With DFT-r2SCAN, we obtain for the Zn-Ni compound ZnNi5 (Cmmm) (uniaxially strained by +3% along [100]) a net magnetic moment of 0.43 μB per atom.

Calculations on C16H11ISe (P1) with rVV10 (remark: doubtful) yield a hole mass (harmonic mean over directions) of 2.746 m_e.

With DFT (LDA), we obtain for Hf4Pt4TlInSb2 (I-4) a calculated smallest direct gap of 0.815 eV.

Calculations on Ba4SrO5 (I4/m) with DFT-HSE06 yield a formation energy of -2.58 eV per atom.

With DFT (LDA), we obtain for In2BiSe (R-3m) (on the lattice of In2BiTe) an elastic Debye temperature of 154.2 K.

Calculations on lead metasilicate (PbSiO3) (Pm-3m) with DFT-r2SCAN yield a formation energy of -2.00 eV per atom. In the lab, PbSiO3 (phase not stated) shows a formation enthalpy of -1145.7 kJ/mol (298 K).

With DFT-r2SCAN, we obtain for the indium tungsten oxide In6WO12 (R-3) ((11-20) in-plane biaxial strain of +0.75%) an energy relative to the unstrained cell of 0.985 meV/atom and a mean in-plane stress, positive in tension of 1.938 GPa.

With DFT-r2SCAN, we obtain for the Tm-Pd-Pt-Bi compound Tm2PdPtBi2 (P-4m2) (at the lattice parameters of Tm2PdPtSb2) (remark: doubtful: the average over energy may be far from the value at the Fermi level itself, and can even change the other way) a density of states within about 0.2 eV of the Fermi level of 1.085 states/eV per atom.

Calculations on Ag2ZnSiSe2Te2 (C2) with DFT-PBEsol yield a bulk modulus of 54 GPa.

Calculations on nickel (Ni) (Im-3m) with BEEF-vdW yield a net magnetic moment of 0.54 μB per atom. When Ni (bcc, Im-3m) is measured, the saturation moment per atom is 0.52 μB (film, grown on GaAs(100), thickness up to 3.5 nm).

Calculations on cubic hafnium(IV) nitride (uniaxially strained by -2.4% along [111]) with DFT-r2SCAN yield a hole mass (harmonic mean over directions) of 0.528 m_e, an energy relative to the unstrained cell of 5.716 meV/atom and a uniaxial stress, positive in tension of -7.131 GPa.

Calculations on the La-Rh-Ag compound La4RhAg3 (Pmm2) with DFT-PBEsol yield a density of 7.760 g/cm³, a mean distance to the nearest neighbour of 2.932 Å, a lattice constant a of 3.980 Å, a lattice constant b of 4.797 Å, a lattice constant c of 11.01 Å and a mean distance from the Ag site to its first shell of neighbours of 3.051 Å.

With SOGGA, we obtain for the vanadium molybdenum oxide VMoO2 (R-3m) a volume of 10.3 Å³ per atom.

With rVV10, we obtain for carbon dioxide (CO2) (P42/mnm) (at p = 4 GPa) a volume of 11.4 Å³ per atom. Experiment gives CO2 (Pa-3) at ambient pressure a volume of 14.82 Å³/atom (150 K, diffraction).

Calculations on PdNi2Al (P4/mmm) with DFT-r2SCAN yield a volume of 12.2 Å³ per atom.

With optPBE-vdW, we obtain for Pd2CuSn (Fm-3m) (at 4 GPa) a volume of 15.6 Å³ per atom.

With DFT-r2SCAN, we obtain for Heusler TiNi2Al ((001) in-plane biaxial strain of -1.6%) a density of states within about 0.2 eV of the Fermi level of 0.805 states/eV per atom, a mean Fermi velocity of 3.044 10⁵ m/s, an energy relative to the unstrained cell of 4.248 meV/atom and a mean in-plane stress, positive in tension of -2.994 GPa.

With DFT-HSE06, we obtain for the thallium lead bromide Tl2PbBr4 (C2/m) (under uniaxial strain of -3.6% in the [100] direction, other dimensions fixed) a mean distance to the nearest neighbour of 3.119 Å, a shortest distance from Br to its first shell of neighbours of 2.992 Å and a longest distance from Br to its first shell of neighbours of 3.705 Å.

With DFT-r2SCAN, we obtain for the Y-Pd-In compound Y2Pd2In (P4/mbm) (at the lattice parameters of Np2Pd2In) a density of states within about 0.2 eV of the Fermi level of 0.548 states/eV per atom.

With SevenNet-0 (machine-learned potential), we obtain for tristrontium aluminate (Sr3Al2O6) (I4/mmm) a formation energy of -2.94 eV per atom. In the lab, Sr3Al2O6 (Pa-3) shows a formation enthalpy of -3544.7 kJ/mol (298 K).

With DFT-HSE06, we obtain for silver gallium telluride (AgGaTe2) (I-42d) (uniaxially strained by +0.5% along [110]) a lattice constant a of 6.390 Å, a lattice constant c of 12.11 Å, a density of 5.814 g/cm³, a mean distance to the nearest neighbour of 2.681 Å, a shortest distance from Te to its first shell of neighbours of 2.642 Å and a longest distance from Te to its first shell of neighbours of 2.802 Å. As measured, unstrained AgGaTe2 (chalcopyrite, I-42d) has a = 6.283, c = 11.94 Å and a density of 6.05 g/cm³ (X-ray).

With DFT (LDA), we obtain for Cu2SiS3 (Cm) a calculated band gap of 0.00 eV. Measurements on Cu2SiS3 (phase not stated) find a band gap of 2.56 eV.

With HSE12s, we obtain for the Ti-Ru compound Ti2Ru7 (Fmmm) (uniaxially strained by +0.5% along [001]) a volume of 14.2 Å³ per atom.

Calculations on ordered Sn2ZnSe2.5Te0.5 (P3m1) with DFT-HSE06 yield a calculated band gap of 0.63 eV.